DFT results

| compound | symmetry | method | remark | Debye sound velocity [km s⁻¹] | longitudinal sound velocity along the fastest direction [km s⁻¹] | lowest elastic wave velocity along any direction [km s⁻¹] | polycrystalline acoustic impedance [MRayl] | Cahill's glass limit of the phonon thermal conductivity at 300 K [W m-1 K-1] | measured |
|---|---|---|---|---|---|---|---|---|---|
| BaTi(PO4)2 | C2/c, #15 | DFT (r2SCAN) | - | 3.66 | 7.54 | 2.59 | 21.6 | 1.05 | - |
| CaNb2O4 | Pbcm, #57 | DFT (r2SCAN) | - | 4.34 | 8.37 | 2.51 | 39.4 | 1.25 | - |
| La3NTe3 | Pnma, #62 | DFT (r2SCAN) | - | 2.11 | 3.66 | 1.68 | 20.9 | 0.39 | - |
| CuMgVO4 | Cmcm, #63 | DFT (r2SCAN) | - | 3.90 | 7.12 | 3.22 | 29.8 | 1.26 | - |
| ZrSiO4 | I41/amd, #141 | DFT (r2SCAN) | - | 5.28 | 10.17 | 3.26 | 41.3 | 1.48 | mean speed of sound = 5.351 km/s (measured elastic constants) |
| Li2MnGeO4 | Pmn21, #31 | r²SCAN+U | - | 3.64 | 6.99 | 2.97 | 23.4 | 1.18 | - |
| In4Se3 | Pnnm, #58 | DFT (r2SCAN) | - | 1.85 | 3.35 | 1.24 | 16.9 | 0.37 | mean speed of sound = 2.01 km/s (ultrasonic pulse-echo) |
| gamma-WO3 | - | r²SCAN+U | - | 2.80 | 4.53 | 1.97 | 27.5 | 0.83 | - |
| MgNiP4O12 | C2/c, #15 | r²SCAN+U | - | 4.22 | 7.47 | 3.24 | 20.5 | 1.26 | - |
| BaY2O4 | Pnma, #62 | DFT (r2SCAN) | - | 3.69 | 6.73 | 3.13 | 34.8 | 0.98 | - |
| β-ZnMoO4 | - | r²SCAN+U | - | 2.92 | 7.13 | 1.31 | 34.1 | 1.08 | - |
| MgPt3O6 | Cmmm, #65 | DFT (r2SCAN) | - | 3.04 | 6.00 | 1.73 | 57.5 | 1.06 | - |
| MgGa2SiN4 | Pmn21 | DFT (r2SCAN) | - | 5.44 | 8.94 | 4.51 | 40.1 | 1.49 | - |
| Hf2ZrSi2 | P4/mbm | DFT (r2SCAN) | metallic, and in good metals electrons carry most of the heat | 3.61 | 5.78 | 2.74 | 50.5 | 0.87 | - |
| TiSiO4 | Cmmm, #65 | DFT (r2SCAN) | - | 6.66 | 12.37 | 4.14 | 45.4 | 1.74 | - |
| LaMnSbO6 | P312, #149 | DFT (r2SCAN) | - | 3.59 | 7.11 | 2.62 | 36.6 | 1.08 | - |
| Lu4Hf3O12 | P-1, #2 | DFT (r2SCAN) | - | 3.22 | 5.83 | 2.34 | 54.2 | 1.02 | - |
| CuV2O6 | P-1, #2 | r²SCAN+U | - | 2.70 | 7.55 | 1.29 | 17.5 | 0.93 | - |
| CaMg3SiN4 | I41/a, #88 | DFT (r2SCAN) | - | 5.58 | 9.18 | 4.81 | 26.4 | 1.44 | - |
| Al5Sb3Te3 | Pmm2, #25 | DFT (r2SCAN) | - | 2.53 | 4.47 | 1.66 | 17.3 | 0.47 | - |
| Y5CuS4 | C2/m | DFT (r2SCAN) | metallic, and in good metals electrons carry most of the heat | 3.54 | 6.42 | 2.71 | 27.5 | 0.78 | - |
| CsLiZnTe2 | I-4m2, #119 | r²SCAN+rVV10 | - | 1.99 | 3.29 | 1.59 | 15.2 | 0.37 | - |
| MgZnSeS | P3m1, #156 | DFT (r2SCAN) | - | 2.83 | 5.34 | 2.28 | 18.4 | 0.65 | - |
| CaHfN2 | R-3m, #166 | DFT (r2SCAN) | - | 4.66 | 7.11 | 3.95 | 54.0 | 1.25 | - |
| Ca2BiScO6 | P21/c | DFT (r2SCAN) | - | 4.23 | 7.05 | 3.55 | 37.5 | 1.20 | - |
| β′-MoO3 | P21/c | r²SCAN+U | - | 3.29 | 5.64 | 2.41 | 20.1 | 0.95 | - |
| pyrite-type ZnSe2 | Pa-3 | DFT (r2SCAN) | - | 2.49 | 4.59 | 1.73 | 25.1 | 0.61 | - |
| orthorhombic perovskite SmScO3 | - | DFT (r2SCAN) | - | 4.17 | 7.08 | 3.56 | 43.5 | 1.20 | - |
| La2Be2O5 | C2/c, #15 | DFT (r2SCAN) | - | 4.07 | 7.36 | 2.95 | 40.0 | 1.25 | - |
| ScAl3N4 | Amm2, #38 | DFT (r2SCAN) | - | 5.67 | 10.58 | 3.87 | 31.8 | 1.50 | - |
| MgCN2 | R-3m, #166 | DFT (r2SCAN) | - | 3.37 | 12.77 | 1.48 | 19.0 | 1.29 | - |
| alpha-AgGaO2 | - | DFT (r2SCAN) | - | 2.68 | 7.86 | 1.38 | 40.5 | 1.00 | - |